Simulation summary

compound  symmetry  theory  result  measured
Ca₃ScIn₄  No. 123  DFT-r2SCAN  avg. Bader vol. (Ca) 15.4 Å^3; avg. Bader vol. (Sc) 13.9 Å^3; avg. Bader vol. (In) 38.2 Å^3  -
CaZr₄Ru₅  No. 123  DFT-r2SCAN  absorptive part ε2 of the interband dielectric function averaged from 800 to 2500 nm 28  -
Cu5In2S7  C2  DFT-r2SCAN  mean atomic volume 19.4 Å³ per atom  -
K2ThTe3O12  Pnma  DFT-r2SCAN  mean atomic volume 14.7 Å³ per atom  volume = 14.57 Å³/atom (293 K, diffraction)